Calculated properties

At the HSE12s level, AgCrP2S6 (space group P2/c) (-1.2% uniaxial strain along [001]) (remark: not the ground state) shows a magnetic moment of 0.30 μB/atom.

When unstrained FeGe (B20, P213) is measured, the saturation moment per atom is 0.5 μB (bulk, field-saturated helimagnet). At the GGA-PBEsol level, hexagonal FeGe (+3% uniaxial strain along [0001], other dimensions held) shows a magnetic moment of 0.67 μB/atom.

According to WC, Ba2Ni3Sb2O2 (space group I4/mmm) (remark: doubtful) has a magnetic moment of 0.08 μB/atom.

At the MS-PBEl level, DyRu2Si2 (space group I4/mmm) shows a magnetic moment of 0.96 μB/atom.

At the optB86b-vdW+SOC level, MnFe5Al4 (space group P4/mmm) shows a magnetic moment of 0.38 μB/atom.

According to optB86b-vdW, NbCo2Cu (space group I4/mmm) (on the lattice of MoCo2Cu) has a magnetic moment of 0.00 μB/atom.

At the PBEsol+SOC level, NiCo6Ge (space group P-6m2) (-1.5% biaxial strain in the (0001) plane) shows a magnetic moment of 1.13 μB/atom.

At the OFR2 level, CoRh (space group Pnma) shows a magnetic moment of 1.21 μB/atom.

At the LDA level, NiCo6Al (space group P4/mmm) shows a magnetic moment of 1.06 μB/atom.

Experimentally, PuSi (Pnma) has a saturation moment per atom of 0.165 μB (saturation magnetisation). According to GAM, PuSi (space group Pm-3m) has a magnetic moment of 2.78 μB/atom.

According to r²SCAN, CsCr5Se8 (space group C2/m) (at 1 GPa) has a magnetic moment of 1.07 μB/atom.

According to mBEEF, Rb3MnO4 (space group I-42m) has a magnetic moment of 0.25 μB/atom.